revTPSS gives NaCl-type lanthanum mononitride a lattice parameter a of 5.294 Å. Experiment gives LaN (Fm-3m) a = 5.295 Å (NaCl type).

optB86b-vdW predicts that chiolite (Al3F14Na5) has a lattice parameter a of 7.015 Å and a unit-cell parameter c of 10.455 Å. Experimentally, it has a = 7, c = 10.39 Å (chiolite, powder, 298 K, X-ray diffraction).

DFT (LDA) gives rutile NiF2 (space group P42/mnm) a lattice parameter a of 4.545 Å and a unit-cell parameter c of 2.991 Å. Measurements on it find a = 4.65, c = 3.083 Å (rutile).

rVV10 predicts that trigonal tellurium has a lattice parameter a of 4.529 Å and a unit-cell parameter c of 6.032 Å. In experiments on it, a = 4.457, c = 5.927 Å (hexagonal).

vdW-DF3-opt2 predicts that GdPd3 (space group Pm-3m) has a lattice parameter a of 4.107 Å. In the lab, it shows a = 4.08 Å (diffraction).

LAK predicts that zirconium(IV) chloride (space group No. 13) has a lattice parameter a of 6.331 Å, a lattice constant b of 7.390 Å, a unit-cell parameter c of 6.291 Å and a beta of 109.47 degrees. Experimentally, it has a = 6.361, b = 7.407, c = 6.256 Å (X-ray diffraction, on the paper's own axes).

r2SCAN0 gives B21W5 (space group No. 176) a lattice parameter a of 8.931 Å and a unit-cell parameter c of 6.311 Å.

SCAN predicts that α-hexaboron monoxide has a lattice parameter a of 5.361 Å and a unit-cell parameter c of 12.256 Å. When it is measured, a = 5.367, c = 12.325 Å.

vdW-DF3-opt2 gives melilite-type CdGe2OS6Sr2 a lattice parameter a of 9.622 Å and a unit-cell parameter c of 6.188 Å. As measured, CdGe2OS6Sr2 (P-421m) has a = 9.592 Å (tetragonal).

DFT-PBEsol predicts that I5LaO16V (space group No. 14) has a lattice parameter a of 7.392 Å, a lattice constant b of 18.001 Å, a unit-cell parameter c of 12.530 Å and a beta of 124.26 degrees.

DFT-PBE predicts that pyrite-type RhSe2 (space group Pa-3) has a lattice parameter a of 6.085 Å. Experimentally, it has a = 6.002 Å (pyrite, 66.7 at.% Se, X-ray powder diffraction).

DFT-r2SCAN predicts that LiAl(PO4)(OH) (space group P-1) has a lattice parameter a of 5.032 Å, a lattice constant b of 5.192 Å, a unit-cell parameter c of 7.037 Å, a unit cell angle ∠(b, c) of 106.55 degrees, a beta of 109.33 degrees and an interaxial angle gamma of 97.93 degrees. In the lab, it shows a = 5.18, b = 7.15, c = 5.04 Å (triclinic montebrasite, structure determination from earlier work, on the paper's own axes).